## Hf2Sn2S7Se (Pm)
HSE06+D3(BJ) results
calculated largest energy gap near the Fermi level: 0.867 eV
calculated E_gap (HOMO-LUMO): 0.867 eV

## CaIn2As2O7 (R32), S dopant on an O site (2-fold site), 14.3% S substitution
MVS results
calculated largest energy gap near the Fermi level: 2.857 eV
calculated E_gap (HOMO-LUMO): 2.857 eV

## stannite Cu2HgGeS4 (I-42m)
PBEsol0+SOC results
calculated largest energy gap near the Fermi level: 1.878 eV
calculated E_gap (HOMO-LUMO): 1.878 eV
expt.: Cu2HgGeS4 (high-temperature orthorhombic, Pmn21): band gap 1.6 eV

## K2Zn3O4 (C2/c), N substituting for O (site 1 of 2), 1 in 16
DD-PBE0 results
remark: doubtful
calculated largest energy gap near the Fermi level: 3.087 eV

## GaAl6PAs6 (R3m), neutral Al vacancy (site 3 of 6), 42 atoms/cell
hybrid DFT (HSE06) results
calculated largest energy gap near the Fermi level: 0.983 eV
calculated E_gap (HOMO-LUMO): 0.000 eV

## Li2O (Fm-3m)
DFT (PBEsol) results
calculated largest energy gap near the Fermi level: 4.857 eV
calculated E_gap (HOMO-LUMO): 4.857 eV
expt.: band gap 8.0 eV (single crystal)

## BaZrO3 (barium zirconate) (Imma), Pb dopant on a Ba site, 1 in every 8 substituted
hybrid DFT (HSE06) results
calculated largest energy gap near the Fermi level: 4.814 eV
calculated E_gap (HOMO-LUMO): 4.814 eV
expt.: undoped BaZrO3 (perovskite, Pm-3m): band gap 5.0 eV (powder, optical spectroscopy)

## BaLaZnNbO6 (P1), F dopant on an O site (site 3 of 6), 1 in every 24 substituted
HISS results
remark: doubtful: the cells may differ in a second way, such as a distortion that only some of them made, so their differences needn't come from the stated change
calculated largest energy gap near the Fermi level: 3.174 eV
calculated E_gap (HOMO-LUMO): 2.481 eV

## CdZn2S3 (Cm), In substituting for Cd (site 2 of 2), 1 in 6
AM05 results
remark: doubtful: the moment doesn't fit the electron count, so bands are partly filled on this k-mesh
calculated largest energy gap near the Fermi level: 1.351 eV
calculated E_gap (HOMO-LUMO): 0.000 eV

## Pb6Sn2Se7Te (Pm), neutral Se vacancy (site 1 of 7), 32 atoms/cell
hybrid DFT (HSE06) results
calculated largest energy gap near the Fermi level: 0.556 eV
calculated E_gap (HOMO-LUMO): 0.556 eV

## CdSn2O2Br2, sheet
hybrid DFT (HSE06) results
calculated largest energy gap near the Fermi level: 3.351 eV
calculated E_gap (HOMO-LUMO): 3.351 eV

## Cs4SSe (R-3m), Te dopant on a S site, 1 in every 4 substituted
MS-B86bl results
calculated largest energy gap near the Fermi level: 2.528 eV
calculated E_gap (HOMO-LUMO): 2.528 eV